trigonal barium disilicide in P-3m1, trigonal | SevenNet-l3i5 (machine-learned potential) | average volume per atom 26 A^3/atom; vs measured: volume = 25.20 Å³/atom (diffraction)
TiTa in P-6m2, hexagonal, 3 + 3 superlattice | vdW-DF-C09 | average volume per atom 17 A^3/atom
AgPdBaSb<sub>2</sub> in P4/nmm, tetragonal | DFT-r2SCAN | average volume per atom 26 A^3/atom
delafossite ScAgO<sub>2</sub> in R-3m, rhombohedral | HISS | average volume per atom 14 A^3/atom
CaIrO3-type magnesium metagermanate | DFT (LDA) | average volume per atom 9 A^3/atom; vs measured: MgGeO3 (C2/c): volume = 10.88 Å³/atom (293 K, diffraction)
NiIr<sub>3</sub>La<sub>2</sub>As<sub>2</sub>P<sub>2</sub> in P2, monoclinic, 2 + 2 superlattice | DFT-PBEsol | average volume per atom 17 A^3/atom
LaSrNO in R3m, rhombohedral | DFT-PBEsol | average volume per atom 18 A^3/atom
Ga<sub>2</sub>NdSb in P4/mmm, tetragonal | DFT-r2SCAN | average volume per atom 23 A^3/atom
Al<sub>4</sub>Au<sub>3</sub>SrBaAs in Pmm2, orthorhombic, 1 + 1 superlattice | DFT-PBEsol | average volume per atom 22 A^3/atom
PtPdZrSiGe in C222, orthorhombic, 2 + 2 superlattice | PET-OMAD-S (machine-learned potential) | average volume per atom 16 A^3/atom
BaHOBr in P6<sub>3</sub>mc, hexagonal | optPBE-vdW | average volume per atom 24 A^3/atom
InTi<sub>2</sub>Hf<sub>2</sub> in Pmmn, orthorhombic, 2 + 2 superlattice | DFT-r2SCAN | average volume per atom 20 A^3/atom
NiPt<sub>2</sub>CoFe<sub>2</sub> in P4mm, tetragonal | MACE-MPA-0 (machine-learned potential) | average volume per atom 13 A^3/atom
Ni<sub>2</sub>PdFe in P4/mmm, tetragonal | MS1 | average volume per atom 12 A^3/atom
CoNbGe in Pnma, orthorhombic | DFT-PBEsol | average volume per atom 14 A^3/atom
Ir<sub>5</sub>WTi<sub>3</sub>Ta<sub>3</sub> in Cmmm, orthorhombic, 2 + 2 superlattice | SevenNet-0 (machine-learned potential) (remark: doubtful: it relaxed to a cell whose proportions differ from the given one's by over 8%) | average volume per atom 16 A^3/atom
ZnAuPd<sub>2</sub> in P4/mmm, tetragonal | PET-MAD-S 1.6 (machine-learned potential) | average volume per atom 15 A^3/atom
Cu<sub>2</sub>RbKC<sub>4</sub> in P4/mmm, tetragonal, 1 + 1 superlattice | PET-MAD-S 1.6+D3(BJ) (machine-learned potential) | average volume per atom 23 A^3/atom
MoTaC<sub>2</sub> in P-6m2, hexagonal, 4 + 4 superlattice | MACE-MPA-0 (machine-learned potential) | average volume per atom 11 A^3/atom
Ni<sub>2</sub>SrGe in R-3m, rhombohedral | DFT-r2SCAN | average volume per atom 19 A^3/atom
sodium niobate in P4mm, tetragonal | WC | average volume per atom 12 A^3/atom; vs measured: NaNbO3 (Pbcm): volume = 11.89 Å³/atom (diffraction)
PdRu in P-3m1, 2 + 2 superlattice | N12 | average volume per atom 14 A^3/atom
alpha-PbO in P4/nmm | rev-vdW-DF2 | average volume per atom 20 A^3/atom; vs measured: volume = 19.83 Å³/atom (295 K, diffraction)
ZnRuY<sub>2</sub>B in P4/mmm, tetragonal | DFT-r2SCAN | average volume per atom 20 A^3/atom